First-principles data

YCs2AsSe (P-6m2, No. 187), +1% biaxial strain in the (0001) plane
functional: LDA
unit-cell parameter a: 4.721 angstrom
unit cell dimension c: 10.35 angstrom
density: 4.229 g/cm3
⟨dNN⟩: 3.090 angstrom
shortest bond length from As to its first coordination sphere: 2.726 angstrom
distance from As to its farthest first-shell neighbor: 2.726 angstrom

Mo2Ti2C3Si (P63/mmc, No. 194), -1.6% biaxial strain in the (0001) plane
functional: PBE
average volume per atom: 11.4 Å³/atom

AuInO (Cmme, No. 67)
functional: PBE
lowest ω_opt(Γ) (< 0 if imaginary): -27.88 cm^-1

SiO2 (P6222), at 2.5 GPa
functional: Vashishta (force field)
average volume per atom: 12.7 Å³/atom
measured: SiO2 (P6222) at ambient pressure: volume 13.23 Å³/atom (diffraction)

Mn3Co2NiPb6 (Cmmm)
functional: MACE-MPA-0 (machine-learned potential)
GH: 27.85 GPa
isotropic Young's modulus in the Voigt–Reuss–Hill (VRH) scheme: 72.38 GPa
VRH Poisson's ratio: 0.299
isotropic aggregate VP: 3.023 km s⁻¹
S-wave velocity of the polycrystalline material: 1.618 km s⁻¹
Debye temperature from elastic constants: 196.2 K

ordered Sc0.6In0.4N (I4/mmm, No. 139), -1% biaxial strain in the (001) plane
functional: PET-OMat-S (machine-learned potential)
strain energy: 2.558 meV/atom
mean biaxial stress (tension positive): -3.477 GPa

TiSrO3 (Pm-3m, No. 221), on the lattice of SrMnO3
functional: PBEsol
bulk modulus K: 276 GPa
measured: unstrained TiSrO3 (Pm-3m): bulk modulus 168.6 GPa (pulse-echo ultrasonics at ambient conditions)

ScLuO3 (P3m1, No. 156)
functional: SevenNet-0 (machine-learned potential)
elastic stiffness constant C11: 258.7 GPa
elastic stiffness constant C12: 169.2 GPa
elastic stiffness constant C13: 115.0 GPa
elastic stiffness constant C33: 169.2 GPa
elastic stiffness constant C44: 73.58 GPa

Hf2GeSiO8 (I-4m2), +4.5% shear strain between [110] and [001]
functional: r2SCAN
electron effective mass: 0.60 mₑ

Ba2S3 (I41md, No. 109), +3% uniaxial strain along [001]
functional: PBEsol
hole eff. mass (directional harmonic avg.): 1.269 mₑ
strain energy: 4.103 meV/atom
uniaxial stress (tension positive): 1.571 GPa

Zn3Mg4O7 (R-3m, No. 166)
functional: PBEsol
calculated minimum direct band gap: 1.978 eV

rock-salt BiSc (Fm-3m, No. 225)
functional: r2SCAN
density of states N(E) averaged over approximately EF ± 0.2 eV: 0.153 states/eV per atom
average Fermi velocity: 6.305 10⁵ m/s

Sb2As2Se3Te3 (Pm)
functional: PBE+D3(BJ)
shortest bond length from Te to its first coordination sphere: 2.629 angstrom
distance from Te to its farthest first-shell neighbor: 3.265 angstrom

ordered In0.5Sc0.25Al0.25N (Cm, No. 8)
functional: PBE
remark: without LO-TO splitting
highest optical phonon frequency at Γ: 621 cm^-1

CrAsS4, free-standing 2D crystal, +0.75% biaxial strain in its plane
functional: SCAN
remark: not the ground state
calculated band gap: 0.81 eV

GaCuS2 (Amm2, No. 38)
functional: LAK
remark: doubtful: it includes the strain energy of another functional's geometry
heat of formation: -0.70 eV atom⁻¹